{"formula": "LiAg2Br3", "sg": "Cmmm", "xc": "HSE06", "calculated E_gap [eV]": 2.25}
{"formula": "AlPO4", "sg": "I-4", "case": "Al_P[0], 30-atom supercell at -1% (001) epitaxial strain", "xc": "LDA", "total spin magnetic moment of the cell [μ_B]": 2, "maximum local spin moment [μ_B]": 0.503}
{"formula": "AlBNSb", "sg": "P3m1", "case": "(11-20) surface, film thickness 6.8 Å", "xc": "PET-OMat-S (machine-learned potential)", "surface energy σ [J m⁻²]": 0.20}
{"formula": "hcp Hf", "case": "(0001) surface, film thickness 17.7 Å", "experiment": "Hf (P63/mmc): work function = 3.53 eV (Richardson plot, bulk metal, thermionic emission)", "xc": "WC", "WF [eV]": 4.44}
{"formula": "HfTaCN", "sg": "R3m", "case": "(11-20) surface, film thickness 9.5 Å", "xc": "PBEsol", "surface energy σ [J m⁻²]": 3.18}
{"formula": "InGa2As3", "sg": "Cmc2_1", "case": "(110) surface, film thickness 4.0 Å", "xc": "PBE+D3(BJ)", "E_vac − E_CBM [eV]": 3.52}
{"formula": "ZrTiPt2Si4", "sg": "Pm", "case": "v_Si[0] (site 1 of 4), 32-atom simulation cell, with respect to the elemental phases", "xc": "MACE-MPA-0 (machine-learned potential)", "energy of formation [eV]": 0.33}
{"formula": "InSbSeTe2", "sg": "R3m", "case": "I_Te (6-fold site), 1 in every 14 substituted", "xc": "r2SCAN+D3(BJ)", "ΔE_sub [eV]": -0.27}
{"formula": "alpha-CuInSe2", "case": "(110) surface, film thickness 10.2 Å", "experiment": "bulk CuInSe2 (tetragonal, I-42d): band gap = 1.01 eV (direct)", "xc": "LDA", "calculated E_gap [eV]": 0.50}
{"formula": "Ti5C2N3", "sg": "C2/m", "experiment": "Ti5C2N3 (alloy, Fm-3m): Young's modulus = 459 GPa (298 K, sound velocity), Poisson's ratio = 0.212 (298 K, sound velocity); TiC0.40N0.60 (alloy, Fm-3m): shear modulus = 199 GPa (296 K, surface Brillouin scattering)", "xc": "PET-OMAD-S (machine-learned potential)", "Hill shear modulus [GPa]": 178.0, "VRH-averaged elastic modulus E [GPa]": 435.6, "VRH Poisson's ratio": 0.224}
{"formula": "AuCuSn2", "sg": "P312", "case": "(11-20) surface, film thickness 11.0 Å", "xc": "PBEsol", "electronic density of states near the Fermi level (within about 0.2 eV) [states/eV per atom]": 0.434}
{"formula": "In", "sg": "Im-3m", "case": "(001) surface, film thickness 9.3 Å", "experiment": "In (I4/mmm): mean surface energy = 0.63 J/m² (generally measured just below the melting point)", "xc": "LDA+SOC", "remark": "doubtful: it includes the strain energy of another functional's geometry", "surface energy σ [J m⁻²]": 0.56}
{"formula": "RuRh", "sg": "R-3m", "case": "(11-20) surface, 8.1 Å film", "xc": "r²SCAN", "remark": "doubtful: it includes the strain energy of another functional's geometry", "surface energy σ [J m⁻²]": 2.83}
{"formula": "TaTi3Si2Ge2", "sg": "Pmmm", "case": "v_Ta[0], 32-atom host supercell", "xc": "PBE", "average displacement of first-nearest-neighbor atoms away from the defect site [Å]": -0.030, "greatest distance moved by any host atom [Å]": 0.142}
{"formula": "CrCl3", "sg": "P3_212", "case": "v_Cr[0] (site 1 of 2), 24-atom host supercell", "xc": "rev-vdW-DF2", "average displacement of first-nearest-neighbor atoms away from the defect site [Å]": 0.077, "greatest distance moved by any host atom [Å]": 0.160}
{"formula": "Cd2SeTe", "sg": "P3m1", "case": "(11-20) surface, film thickness 13.3 Å", "xc": "HSE06@PBE", "calculated E_g (direct) [eV]": 1.814}
{"formula": "PbI2", "sg": "Cmce", "case": "sheet, 1 layer", "xc": "LDA", "orientationally averaged effective hole mass (harmonic average) [m0]": 1.278}
{"formula": "Si3Ge2Sn", "sg": "P3m1", "case": "+1% biaxial strain in the (0001) plane, indexed on the ordered cell", "xc": "MS2", "calculated width of the largest electronic gap close to E_F [eV]": 0.576, "calculated gap between the highest occupied and lowest unoccupied levels [eV]": 0.576}
{"formula": "Tl2Al2P2SbAs", "sg": "Pm", "xc": "PBE", "calculated E_gap [eV]": 0.00}
{"formula": "CaGa2", "sg": "P6_3/mmc", "case": "(11-20) surface, film thickness 6.8 Å", "xc": "r²SCAN", "remark": "doubtful", "electronic density of states near the Fermi level (within about 0.2 eV) [states/eV per atom]": 0.320}
{"formula": "MoRh", "sg": "P-6m2", "case": "(11-20) surface, film thickness 5.5 Å", "xc": "PBEsol", "electronic density of states near the Fermi level (within about 0.2 eV) [states/eV per atom]": 1.157}
{"formula": "HfZrO4", "sg": "P2_1/c", "case": "(001) surface, film thickness 10.7 Å", "xc": "r²SCAN", "E_vac − E_CBM [eV]": 2.67}
{"formula": "orthorhombic ZnGeN2", "sg": "Pna2_1", "case": "(100) surface, film thickness 8.3 Å", "experiment": "bulk ZnGeN2 (Pna21): band gap = 3.4 eV (direct)", "xc": "HSE06@PBE", "calculated E_g (direct) [eV]": 2.188}
{"formula": "RbGdSe2", "sg": "R-3m", "case": "(11-20) surface, film thickness 4.2 Å", "xc": "PBEsol", "maximum local spin moment [μ_B]": 6.802}
{"formula": "Pb4SnSe4Te", "sg": "R3m", "experiment": "Pb4SnSe4Te (alloy, Fm-3m): band gap = 0.14 eV (300 K, handbook value)", "xc": "PW91", "calculated E_gap [eV]": 0.16}
{"formula": "Cd2ZnCl6", "sg": "C2/m", "case": "sheet, 2 layers", "xc": "PBE+D3(BJ)", "cleavage energy [J m⁻²]": 0.20}
{"formula": "SnBi", "sg": "Imm2", "case": "v_Sn[0], (100) biaxial strain ε = +2.4%, 32-atom cell, Sn-rich limit", "xc": "r²SCAN", "remark": "doubtful: it includes the strain energy of another functional's geometry", "energy of formation [eV]": 0.21}
{"formula": "HfTiSi2", "sg": "P2_1/m", "case": "(010) surface, film thickness 7.4 Å", "xc": "PBEsol", "WF [eV]": 3.83}
{"formula": "ZrNiSi2", "sg": "Pmn2_1", "case": "(100) surface, film thickness 9.7 Å", "xc": "PBEsol", "electronic density of states near the Fermi level (within about 0.2 eV) [states/eV per atom]": 0.428}
{"formula": "ZnSnO3", "sg": "C2/m", "case": "(100) surface, film thickness 6.3 Å", "xc": "MACE-MPA-0+D3(BJ) (machine-learned potential)", "surface energy σ [J m⁻²]": 0.91}
{"formula": "double perovskite La2CoRuO6", "case": "(010) surface, film thickness 8.6 Å", "xc": "PW91", "remark": "doubtful: it includes the strain energy of another functional's geometry", "surface energy σ [J m⁻²]": 1.24}
{"formula": "Pt3SSe5", "case": "N substituting for S in a sheet, 1 in 4", "xc": "PBEsol", "total spin magnetic moment of the cell [μ_B]": 1, "maximum local spin moment [μ_B]": 0.490}